Compound	Space group	System	expt.	Functional	Remark	Result
chalcopyrite silver aluminium sulfide	-	-	volume = 20.80 Å³/atom (diffraction)	CHGNet 0.3.0 (machine-learned potential)	-	volume 22 Å³/atom
NbMoPt2	Pm	-2% biaxial strain in the (001) plane	-	DFT-PBEsol	-	volume 15 Å³/atom
Ti4C3N	R-3m	-	-	CHGNet 0.3.0 (machine-learned potential)	-	volume 10 Å³/atom
tetragonal LaMn₄Al₈	I4/mmm	-2.25% biaxial strain in the (001) plane	-	DFT-PBEsol	-	volume 15 Å³/atom
TaNbCo4	R-3m	+4.5% biaxial strain in the (0001) plane	-	AM05	-	density of states within about 0.4 eV of the Fermi level 1.555 states/eV per atom; spin polarisation near the Fermi level -12.68 %; largest spin moment on one atom 0.754 μB
tetragonal Cd₂ZrTiO₆	P4/mmm	-	-	DFT (LDA)	doubtful: it includes the strain energy of another functional's geometry	formation energy -2.6 eV/atom
rhombohedral Pb₂LaIrO₆	R-3	-	-	HSEsol	-	largest spin moment on one atom 1.130 μB
trigonal Ga₄Te₃Se	P3m1	-	-	PBE+D3	-	volume 30 Å³/atom
monoclinic SnPtS₂Se₂	Pm	-	-	PBE+D3(BJ)	doubtful: the gap is so narrow that the bands may be inverted	electron effective mass 0.60 m_e
Nb2C	P-3m1	-1% biaxial strain in the (0001) plane	-	MACE-MPA-0 (machine-learned potential)	-	lowest optical phonon at the zone centre (negative if imaginary) 156.4 cm⁻¹
monoclinic Nb₃WO₈	C2/m	-0.75% uniaxial strain along [010]	-	DFT-PBEsol	-	energy relative to the unstrained cell 0.611 meV/atom; uniaxial stress, positive in tension -2.289 GPa
tetragonal GeZn₂PSb	P4mm	-	-	DFT-PBE	-	density 5.213 g/cm³; mean distance to the nearest neighbour 2.688 Å; lattice constant a 3.985 Å; lattice constant c 7.144 Å; mean distance from the Ge site to its 5 nearest neighbours 2.904 Å